Compound & Space group & System & Functional & Remark & V/N [Å³ per atom] & measured \\
\hline
tetragonal InBN₂ & P4̄m2 & +0.5% biaxial strain in the (110) plane & PBEsol & - & 9.9 & - \\
NiAs-type PtSn & P63/mmc & at 2 GPa & PET-OMAD-S (machine-learned potential) & - & 19.7 & PtSn (P63/mmc) at ambient pressure: volume 19.81 Å³/atom (diffraction) \\
bct indium metal & - & - & r2SCAN & - & 26.3 & volume 26.14 Å³/atom (diffraction) \\
zinc-blende indium(III) phosphide & - & at 4 GPa & PBEsol & - & 24.0 & InP (F-43m) at ambient pressure: volume 25.03 Å³/atom (diffraction) \\
Li3As & P63/mmc & +2% uniaxial strain along [0001] & PET-OMat-S (machine-learned potential) & - & 16.4 & unstrained Li3As (P63/mmc): volume 16.27 Å³/atom (diffraction) \\
orthorhombic CuAl & Pmmn & - & r2SCAN & - & 13.2 & CuAl (C2/m): volume 14.03 Å³/atom (diffraction) \\
cubic InW & Pm3̄m & - & r2SCAN & - & 17.9 & - \\
rock-salt caesium iodide & - & - & PET-OMAD-S (machine-learned potential) & - & 55.5 & CsI (Pm-3m): volume 47.62 Å³/atom (diffraction) \\
tetragonal NiZn₃ & P4/mmm & - & PET-OMat-S (machine-learned potential) & - & 13.4 & - \\
YLi5 & P6/mmm & - & AM05 & - & 21.7 & - \\
tetragonal beryllium sulphate (BeSO₄) & I4̄ & - & r2SCAN & - & 11.5 & volume 11.59 Å³/atom (diffraction) \\
Si2GeSn & P-4m2 & -0.5% biaxial strain in the (001) plane & PET-OMat-S (machine-learned potential) & - & 24.7 & - \\
orthorhombic ordered Sc₀.₂₅In₀.₅Al₀.₂₅N & Cmmm & - & PBEsol & - & 11.3 & - \\
cubic YC₆ & Pm3̄m & - & r2SCAN & doubtful & 9.6 & - \\
cubic barium tin oxide & Pm3̄m & at 10 GPa & PET-OMAD-S (machine-learned potential) & - & 13.2 & BaSnO3 (Pm-3m) at ambient pressure: volume 13.87 Å³/atom (diffraction) \\
tetragonal ScAu₂ & I4/mmm & - & PBEsol & - & 17.8 & - \\